Calculated properties

[r²SCAN] tetragonal Ni2AsBr (#115): average volume per atom = 18.5 Å3/atom
[PBE] rhombohedral VNbCN (#160): average volume per atom = 10.1 Å3/atom
[rigid-ion Morse (force field)] cubic Ba2ZrTiO6 (#225), -1.6% (110) biaxial strain: average volume per atom = 13.4 Å3/atom
[r²SCAN] tetragonal PbZrO2Se (#123): average volume per atom = 19.0 Å3/atom
[PBE+SOC] PbZnTe2 (R-3m): average volume per atom = 29.8 Å3/atom
[PBE] hexagonal LaCrGe3 (#194), +3% (11-20) biaxial strain: average volume per atom = 20.1 Å3/atom; vs observed: unstrained LaCrGe3 (P63/mmc): volume = 19.20 Å³/atom (295 K, diffraction)
[SevenNet-0 (machine-learned potential)] cubic KBaZrNbO6 (#216): average volume per atom = 14.4 Å3/atom
[PBEsol] WRuGeSi3 (P4mm): average volume per atom = 13.6 Å3/atom